r2SCAN meta-GGA run on beta-VO(PO4) (Pnma) finished: volume per atom = 11.8 Å³/atom [measured: volume = 11.87 Å³/atom (diffraction)]
r2SCAN+rVV10 run on monoclinic ZrTl4S4 (P2_1/c, #14) finished: volume per atom = 28.8 Å³/atom [measured: ZrTl4S4 (P-1): volume = 26.31 Å³/atom (296 K, diffraction)]
r2SCAN meta-GGA run on tetragonal Sn2RaP2 (I4_1/amd, #141) finished: volume per atom = 31.2 Å³/atom
r2SCAN meta-GGA run on brizziite (NaSbO3) finished: volume per atom = 13.0 Å³/atom [measured: volume = 12.92 Å³/atom (diffraction)]